1. ordered Cd0.25Zn0.75Se (Amm2, No. 38): r²SCAN electronic band gap at 300 K from the r2SCAN+rVV10 functional 1.32 eV [lab value: Cd0.25Zn0.75Se (alloy, F-43m): band gap 2.46 eV (film, 15 K, photoluminescence)]